Simulation summary

Task: estimate the PET-MAD-S 1.6 (machine-learned potential) result for indium monochloride (Cmcm, #63).
Answer: ΔH<sub>f</sub> -0.98 eV per atom
Experimentally, InCl (P213) has a formation enthalpy of -186 kJ/mol (298 K).

Q: What does DFT-PBEsol give for Al<sub>6</sub>Sb<sub>5</sub>As (P31m, #157)?
A: The ΔH<sub>f</sub> is -0.15 eV per atom.

Q: What does MACE-MPA-0 (machine-learned potential) give for LaTaO4 (P2/c)?
A: The ΔH<sub>f</sub> is -3.43 eV per atom.

Q: What does DFT-PBE give for copper antimony disulphide (Pnma, #62) (remark: doubtful: it includes the strain energy of another functional's geometry)?
A: The ΔH<sub>f</sub> is -0.23 eV per atom.
When it is measured, the formation enthalpy is -126.9 kJ/mol (powder, 298 K, EMF with a Cu+ solid electrolyte).

Q: What does MACE-MPA-0 (machine-learned potential) give for Hf<sub>3</sub>S<sub>3</sub>TeSe<sub>2</sub> (P31m, #157) (remark: doubtful: it includes the strain energy of another functional's geometry)?
A: The ΔH<sub>f</sub> is -1.37 eV per atom.

Task: estimate the WC result for a sheet of Cr2Si2Te5S (remark: doubtful: it includes the strain energy of another functional's geometry).
Answer: ΔH<sub>f</sub> -0.18 eV per atom

Task: estimate the DFT-PBEsol result for carborundum (Iba2, #45) (remark: doubtful: it includes the strain energy of another functional's geometry).
Answer: ΔH<sub>f</sub> 0.38 eV per atom
Measurements on SiC (3C, F-43m) find a formation enthalpy of -62.7 kJ/mol (298 K).

Task: estimate the PBE+D3(BJ) result for a two-dimensional (2D) nanosheet of Nb<sub>2</sub>CS<sub>2</sub> (R-3m, #166) (1-layer).
Answer: ΔH<sub>f</sub> -0.94 eV per atom

Task: estimate the DFT-r2SCAN result for LaSi<sub>2</sub>NbO<sub>8</sub> (I-4m2, #119).
Answer: ΔH<sub>f</sub> -3.02 eV per atom

Q: What does SevenNet-l3i5+D3(BJ) (machine-learned potential) give for a two-dimensional (2D) nanosheet of 1T-stannic selenide (P-3m1, #164) (1-layer)?
A: The ΔH<sub>f</sub> is -0.28 eV per atom.

Task: estimate the PET-OMAD-S (machine-learned potential) result for WC-type MoN (P-6m2).
Answer: ΔH<sub>f</sub> -0.53 eV per atom
In the lab, MoN (phase not stated) shows a formation enthalpy of -70 kJ/mol, or -0.363 eV/atom.

Task: estimate the optB88-vdW result for Ta3Nb2Si5 (Immm).
Answer: ΔH<sub>f</sub> -0.07 eV per atom

Task: estimate the PET-OMat-S (machine-learned potential) result for IrCuAl<sub>4</sub> (I422, #97).
Answer: ΔH<sub>f</sub> -0.41 eV per atom

Q: What does SevenNet-0 (machine-learned potential) give for Sc<sub>2</sub>ZnSnO<sub>6</sub> (R3, #146)?
A: The ΔH<sub>f</sub> is -2.54 eV per atom.

Task: estimate the DFT-r2SCAN result for Nb<sub>3</sub>VO<sub>8</sub> (Immm, #71).
Answer: ΔH<sub>f</sub> -2.86 eV per atom

Task: estimate the DFT-PBE result for Li<sub>2</sub>Al<sub>2</sub>SiGe<sub>3</sub>O<sub>12</sub> (P1, #1).
Answer: ΔH<sub>f</sub> -2.26 eV per atom